Computed values

r2SCAN run on orthorhombic MnCo₄Ga₃ (Pmmm) finished: incompressibility = 170 GPa
r²SCAN+D4 run on orthorhombic AuGeTe (Pbcn) finished: incompressibility = 44 GPa
r2SCAN run on hexagonal Nb₄GaSnC₂ (P6̄m2) finished: incompressibility = 178 GPa
r²SCAN+rVV10 run on rhombohedral Te₇O₆F₃₀ (R3̄) finished: incompressibility = 18 GPa
r²SCAN+rVV10 run on orthorhombic CsCuZrS₃ (Cmcm) finished: incompressibility = 47 GPa
r2SCAN run on MoB (I41/amd) finished: incompressibility = 326 GPa; vs experimental value: bulk modulus 311 GPa (powder, angle-dispersive X-ray diffraction in a diamond anvil cell)
r2SCAN run on orthorhombic Cu₉Si (Cmmm) finished: incompressibility = 164 GPa
r²SCAN+rVV10 run on monoclinic Ge₂P₂S₆ (Pc) finished: incompressibility = 18 GPa
r²SCAN+rVV10 run on tetragonal Al₂GeS (I4̄2d) finished: incompressibility = 71 GPa
LDA run on orthorhombic Sc₃Ag₄Al₄ (Immm) finished: incompressibility = 104 GPa
r2SCAN run on tetragonal Zr₂CN (P4/mmm) finished: incompressibility = 249 GPa
r2SCAN run on V₅SiB₂ T2 phase finished: incompressibility = 240 GPa